DFT (PBEsol) run on ZnHfO3 (space group R3c), +4.5% shear strain between [11-20] and [0001] (remark: doubtful) finished: harmonic mean of the directional hole effective masses = 2.286 m0
MACE-MPA-0 (machine-learned potential) run on rock salt LiBr finished: mean atomic volume = 21.1 Å³/atom [experiment: volume 20.81 Å³/atom (diffraction)]
DFT (PBE) run on zircon-type ZrSiO4, -1.5% biaxial strain in the (100) plane finished: electron band mass = 2.96 m0
DFT (LDA) run on CuGeO2 (space group P4/nmm) finished: mean density of states in a window of roughly ±0.2 eV centred on EF = 0.275 states/eV per atom
DFT (PBEsol) run on ordered Ba0.5Sr0.5HfO3 (space group P4/mmm), +2% uniaxial strain along [110], other dimensions held finished: harmonic mean of the directional hole effective masses = 1.221 m0, E(ε) − E(0) = 5.332 meV atom⁻¹, uniaxial stress (+ tensile, − compressive) = 5.977 GPa
GLLB-SC run on LiAgGeS3 (space group P2_1) finished: calculated bandgap = 2.91 eV
HSE06@PBE run on layered LiNbO2 finished: calculated direct band gap = 2.431 eV
MACE-MPA-0 (machine-learned potential) run on AuInV4Se8 (space group F-43m) finished: lowest optical-branch frequency at the BZ center (negative for an imaginary mode) = 37.47 cm^-1